Q: What does HSEsol give for Ca4GdO(BO3)3 in Cm?
A: The low-frequency dielectric constant is 10.2.
As measured, it has a static permittivity of 9.4 (along a, capacitance at 100 kHz).

Task: estimate the HSEsol result for potassium triniobate in Cmcm, No. 63 (remark: without LO-TO splitting).
Answer: highest phonon wavenumber at q = 0 (without LO–TO splitting) 1033 cm⁻¹

Task: estimate the RPBE result for copper iron sulfide in I-42d, No. 122.
Answer: lattice parameter a 5.338 angstrom and c lattice constant 10.537 angstrom
Experimentally, it has a = 5.286, c = 10.419 Å (chalcopyrite, tetragonal, 4.2 K, powder neutron diffraction).

Task: estimate the vdW-DF3-opt2 result for Ba2CuTeO6 in C2/m, No. 12.
Answer: lattice parameter a 10.297 angstrom, b-axis lattice constant 5.716 angstrom, c lattice constant 10.191 angstrom and unit cell parameter beta 107.55 degrees

Q: What does r²SCAN+D3 give for barite-type potassium chlorate(VII)?
A: The ΔEf is -0.79 eV per atom.
In the lab, it shows a formation enthalpy of -432.75 kJ/mol (298 K).

Q: What does LDA give for beta-lithium gallium oxide?
A: The average volume per atom is 10.3 Å3/atom.
In the lab, it shows a volume of 10.75 Å³/atom (diffraction).

Task: estimate the r²SCANh result for alpha-lanthanum sesquisulfide.
Answer: ΔEf -2.58 eV per atom
In experiments on La2S3 (Pnma), the formation enthalpy is -1184.1 kJ/mol (rhomb, 298 K).

Task: estimate the HISS result for boron carbide in Cm, No. 8 (on the r2SCAN structure).
Answer: computed Eg^dir 4.48 eV
As measured, B4C (icosahedral, R-3m) has a band gap of 2.0 eV.

Q: What does HSE06+D3 give for potassium lead chloride in P21/c, No. 14 (remark: it relaxed far from the starting structure)?
A: The lattice parameter a is 8.765 angstrom, the b-axis lattice constant is 7.835 angstrom, the c lattice constant is 12.390 angstrom and the unit cell parameter beta is 89.99 degrees.

Task: estimate the vdW-DF-cx result for C15 LuRh2.
Answer: total magnetic moment per atom 0.00 μB per atom

Task: estimate the r²SCAN+D4 result for nickel niobate in Pbcn, No. 60.
Answer: ΔEf -2.60 eV per atom

Q: What does PBEsol, at 300 K with vibrations, on the crystal relaxed again in that give for NaCl-type tin(II) telluride?
A: The average volume per atom is 31.6 Å3/atom.
As measured, it has a volume of 31.55 Å³/atom (diffraction).